Calculated properties

At the GGA-PBEsol level, CdMnSe2 in #6 (+3% biaxial strain in the (100) plane) shows a net magnetization of 0.00 μB/atom.
At the GGA-PBEsol level, CoNi2Pd in Cmmm shows a net magnetization of 0.89 μB/atom.
According to r2SCAN+rVV10, CuAgCr2Ti2S8 in #44 has a net magnetization of 0.43 μB/atom.
According to GGA-PBEsol, RbCuMnS2 in #119 (-1.5% biaxial strain in the (001) plane) has a net magnetization of 1.00 μB/atom.
According to revTPSS, NiFe2O4 in Fd-3m (at 5 GPa) has a net magnetization of 0.57 μB/atom. Measurements on NiFe2O4 (inverse spinel, Fd-3m) at ambient pressure find a saturation moment per atom of 0.329 μB (extrapolated to 0 K).
At the WC level, FeCoPtNi in Pmmm (+1.5% biaxial strain in the (001) plane, other dimensions held) shows a net magnetization of 1.43 μB/atom. In the lab, unstrained Fe0.25Co0.25Ni0.25Pt0.25 (alloy, Fm-3m) shows a saturation moment per atom of 1.456 μB (50 K, isothermal magnetization curve).
According to GGA-PBEsol, Zn2MnSi in #225 (at 12 GPa) has a net magnetization of 0.81 μB/atom.
At the WC level, Ni2Cu in #139 shows a net magnetization of 0.30 μB/atom.